Computed values

Cs$_{4}$AcY$_{3}$Te$_{8}$ (C2/m, no. 12) / PBEsol / cell volume per atom: 39.4 A^3/atom
MgNi2In4 (R-3m) / r2SCAN+rVV10 / cell volume per atom: 20.4 A^3/atom
Nb3Ag2 (Fmmm) / r2SCAN / cell volume per atom: 17.7 A^3/atom
Mg$_{2}$Zn$_{4}$SeS$_{4}$Te (Cm, no. 8) / MACE-MPA-0 (machine-learned potential) / cell volume per atom: 23.3 A^3/atom
VMoNi$_{14}$ (Imm2, no. 44) / HSE03 / cell volume per atom: 10.8 A^3/atom
Sc$_{4}$Rh$_{3}$Cu (P4/mmm, no. 123) / PBEsol / cell volume per atom: 16.3 A^3/atom
WRh$_{4}$Pt$_{4}$ (I4/mmm, no. 139) / PBEsol / cell volume per atom: 14.3 A^3/atom
AgInSbS4 (Imma) / PBEsol / cell volume per atom: 22.6 A^3/atom
Fe$_{5}$CoPd$_{4}$ (Pmmm, no. 47) / r2SCAN / cell volume per atom: 13.3 A^3/atom
FePd2Au (P4/mmm) / r2SCAN (remark: doubtful: it relaxed to a cell whose proportions differ from the given one's by over 8%) / cell volume per atom: 15.1 A^3/atom
MgZrCo$_{2}$ (Fm-3m, no. 225) / r2SCAN+rVV10 / cell volume per atom: 14.2 A^3/atom
CdGaSbSe (R3m, no. 160) / HSE06 / cell volume per atom: 29.0 A^3/atom
Ta$_{3}$In (Pm-3n, no. 223) / r2SCAN / cell volume per atom: 18.6 A^3/atom
CdO (I4/mcm) / LDA / cell volume per atom: 16.8 A^3/atom; vs measured: CdO (Fm-3m): volume = 12.95 Å³/atom (diffraction)
ordered Ga$_{2}$Si$_{0.5}$Ge$_{0.5}$Te (I-4, no. 82) / PET-OMat-S+D3(BJ) (machine-learned potential) / cell volume per atom: 26.2 A^3/atom
YScO3 (Pnma) / HSE06 / cell volume per atom: 12.2 A^3/atom
Ge5Se6 (C2/m) / PBEsol / cell volume per atom: 21.8 A^3/atom
Ir2PtNiAl4 (P4mm) / PBEsol / cell volume per atom: 13.2 A^3/atom
Sr$_{2}$HgAsSb (Cmc2$_{1}$, no. 36) / MACE-MPA-0 (machine-learned potential) / cell volume per atom: 31.4 A^3/atom
marcasite-type NiSe2 (Pnnm) / r2SCAN / cell volume per atom: 17.9 A^3/atom; vs measured: NiSe2 (Pa-3): volume = 17.67 Å³/atom (diffraction)
HgAsP (P3m1, no. 156) / PET-MAD-S 1.6 (machine-learned potential) / cell volume per atom: 24.9 A^3/atom
Bi$_{5}$SbSe$_{2}$Te$_{7}$ (Cm, no. 8) / r2SCAN+D3(BJ) / cell volume per atom: 33.3 A^3/atom
WCo$_{3}$Al$_{2}$ (P4/mmm, no. 123) / r2SCAN / cell volume per atom: 11.7 A^3/atom
ZnLuAlSeTe$_{3}$ (P1, no. 1) / SevenNet-l3i5 (machine-learned potential) / cell volume per atom: 33.1 A^3/atom